Simulation summary

* Sr2Pd4Zn5 [Fmmm], neutral Zn vacancy defect (Vac_Zn) (site 3 of 3), vs. pure elements, 33 atoms/cell: PET-OMAD-S (machine-learned potential) energy of formation 1.3 eV
* ZrPd3 [I4/mmm]: DFT (LDA) cell volume per atom 15 A^3/atom [measured: ZrPd3 (P63/mmc): volume 15.74 Å³/atom (diffraction)]